DFT results

crystal; symmetry; system; functional; volume [Å³ per atom]; expt.
S2Si; P21/c, No. 14; -; HSE06+D3(BJ); 22; S2Si (I-42d): volume 21.34 Å³/atom (diffraction)
ordered In0.5Al0.5P0.25As0.75; P-4m2, No. 115; under biaxial strain of +1% in the (110) plane; DFT-HSE06; 25; -
MgGeP2; P-4m2; -0.5% uniaxial strain along [100]; DFT-r2SCAN; 22; -
AsBiSe; C2/m, No. 12; 2 GPa; DFT (LDA); 25; -
AlO2Rb; I-42d, No. 122; -; DFT-r2SCAN; 15; AlO2Rb (Fd-3m): volume 15.47 Å³/atom (diffraction)
NiRh2V; P4/mmm, No. 123; -; GAM; 13; -
AgBa2Cu; P4/mmm, No. 123; -; DFT-PBEsol; 30; -
RbLaSTe; R3m; -; PET-MAD-S 1.6 (machine-learned potential); 35; -
Ge2Ru; C2/m, No. 12; -; mBEEF; 15; -
AuZn5; P-62m, No. 189; under biaxial strain of -1.5% in the (0001) plane; MACE-MPA-0 (machine-learned potential); 15; -
BaCuZn2; R3m; -; DFT-HSE06; 25; -
FeS6V2; C2/m, No. 12; -; r2SCAN+D3(BJ); 17; -
Al2SeSCl2; P-1; -; r2SCAN+D3(BJ); 25; -
Ga3P2Sb; I-4m2, No. 119; 1.5 GPa; N12; 22; -
AgHf2Pd3; P4mm, No. 99; +1% strain applied along the [001] axis; DFT-HSE06; 17; -
LiAgGa2S4; I-4; -; r2SCAN+SOC; 21; -
Mo2Ru4CuAl; R-3m; -; DFT-HSE06; 14; -
Sb; I4/mmm, No. 139; -; DFT (LDA); 27; Sb (R-3m): volume 29.96 Å³/atom (4 K, diffraction)
cubic NNi4; -; under biaxial strain of -2.4% in the (001) plane; DFT-r2SCAN; 10; -
Hf2Ge; I4/mcm; +1% uniaxial strain along [110]; DFT-HSE06; 19; -
Al2As3B2P; Cm, No. 8; -; SevenNet-0 (machine-learned potential); 18; -
BaAg2SnS2Te2; C2; -; r2SCAN+SOC; 30; -
W4AlC2As; P-6m2; -; DFT-r2SCAN; 13; -
Cu3La6Ni; Amm2, No. 38; +0.5% strain applied along the [010] axis; DFT-HSE06; 27; -